When B3InN4 (Amm2) (+0.75% (010) biaxial strain) is calculated with r2SCAN, the hole effective mass (harmonic mean over directions) is 0.618 m_0, the energy relative to the unstrained structure is 1.655 meV/atom and the avg. in-plane stress (+ = tension) is 3.841 GPa.
We ran r2SCAN on a two-dimensional (2D) nanosheet of As2Se3 (both in-plane lattice constants changed by +1.2%) and found that its nearest-neighbor distance averaged over all atoms is 2.472 Å, its out-of-plane distance between the outermost atoms is 5.836 Å, its shortest Se–neighbor distance in the first coordination shell is 2.396 Å and its longest Se–X distance (X = first-shell neighbor) is 2.877 Å.
When C56H62Si2 (P-1) is calculated with rVV10, the mean atomic volume is 8.9 Å³ per atom. In experiments on it, the volume is 9.25 Å³/atom (100 K, diffraction).
We ran r2SCAN+D3(BJ) on C5FeO5 (C2/c) and found that its mean atomic volume is 15.0 Å³ per atom. In the lab, it shows a volume of 16.01 Å³/atom (diffraction).
We ran BEEF-vdW on Magnéli phase O17Ti9 (+2% (010) biaxial strain) and found that its DOS near EF (about ±0.4 eV) is 0.572 states/eV per atom.
We ran SG4 on In3Ti4V (I4/mmm) (uniaxial strain ε = +1% along [100]) and found that its DOS near EF (about ±0.2 eV) is 0.623 states/eV per atom, its energy relative to the unstrained structure is 0.519 meV/atom and its uniaxial stress σ (positive in tension) is 0.990 GPa.
We ran PBEsol on CuGaO6Ti2 (R3) and found that its theoretical minimum direct band gap is 1.038 eV.
We ran PBEsol on In3AlSb4 (P4/mmm) and found that its mean atomic volume is 26.5 Å³ per atom.
We ran r2SCAN on ordered Hf0.5Zr0.25Ti0.25N (Pmmm) and found that its mean atomic volume is 11.2 Å³ per atom.
When AlB4N5 (I-4m2) (-1% biaxial strain in the (100) plane) is calculated with PBEsol, the theoretical minimum direct band gap is 3.405 eV.
When AgAu2Pd4 (C2/m) is calculated with r2SCAN, the DOS near EF (about ±0.4 eV) is 0.983 states/eV per atom and the ΔE vs. C2/c order is -0.137 meV/atom.
When Co5CuNi (I4mm) is calculated with PBEsol, the mean atomic volume is 10.5 Å³ per atom.
We ran SevenNet-l3i5 (machine-learned potential) on Co5Ni4Ta2W (Pmm2) and found that its mean atomic volume is 12.1 Å³ per atom.
We ran AM05 on ordered Sn2.5Si0.5N4 (R-3m) and found that its mean atomic volume is 12.4 Å³ per atom.
When Ge2NiRuSm (I-4m2) is calculated with HSE06 (remark: doubtful: the run may have ended in a false, metastable or unconverged electronic or spin state), the mean atomic volume is 17.8 Å³ per atom.
We ran vdW-DF-cx on Fe3Pd5 (Cmmm) (FM spin arrangement) and found that its theoretical electronic band gap is 0.00 eV.